DFT results

Compound & Space group & Case & Theory & Bulk modulus B [GPa] & experimental value \\
\hline
Cu3Au-type Pt3Mn & - & - & PBEsol & 250 & - \\
ordered VS0.5Se1.5 & P-3m1 & - & PBE+D3(BJ) & 49 & - \\
TiSr2GeO6 & Fm-3m & - & PBEsol+U & 186 & - \\
L12 scandium trialuminide & Pm-3m & - & PBE & 87 & bulk modulus 91.5 GPa (L12 ordered cubic, 298 K) \\
TiHf2C3 & P-3m1 & - & PBE & 240 & - \\
La3AlGe & Pm-3m & - & PBE & 39 & - \\
CoSi & P63/mmc & - & GFN1-xTB (tight binding) & 183 & CoSi (P213): bulk modulus 207 GPa \\
BiSbAs2O8 & Pm & - & rVV10 & 47 & - \\
B2 WMo & Pm-3m & - & r2SCAN & 296 & - \\
cubic germanium selenide & - & - & rev-vdW-DF2 & 58 & GeSe (Pnma): bulk modulus 37.9 GPa \\
cubic LaScO3 & - & - & PBEsol & 171 & - \\
Ni6TaHf & P-6m2 & - & MACE-MPA-0 (machine-learned potential) & 205 & - \\
bismuth arsenide (BiAs) & P63/mmc & - & PBEsol & 66 & - \\
SnSrHf2O6 & Pmm2 & - & PBE & 126 & - \\
1T-titanium diselenide & - & - & PBE+D3(BJ) & 44 & - \\
TaVO4 & P21 & - & MACE-MPA-0 (machine-learned potential) & 188 & - \\
TiFeCoO5 & Cm & - & PET-OMat-S (machine-learned potential) & 164 & - \\
ordered Ge0.7Si0.3 & R3m & - & GFN1-xTB (tight binding) & 73 & - \\
2H-gallium arsenide & - & - & LDA & 76 & GaAs (cubic, F-43m): bulk modulus 75 GPa \\
ordered GeS0.5Se0.5 & R-3m & - & PET-OMat-S (machine-learned potential) & 57 & - \\
CuAu-type BiNa & - & - & PBEsol & 32 & - \\
half-Heusler BiCoHf & F-43m & - & PBEsol & 139 & - \\
titanium orthosilicate (TiSiO4) & F-43m & at the lattice parameters of SnSiO4 & LDA & 90 & - \\
rock-salt sodium fluoride & Fm-3m & - & PET-MAD-S 1.6 (machine-learned potential) & 54 & bulk modulus 46.5 GPa (NaCl structure, 298 K, adiabatic) \\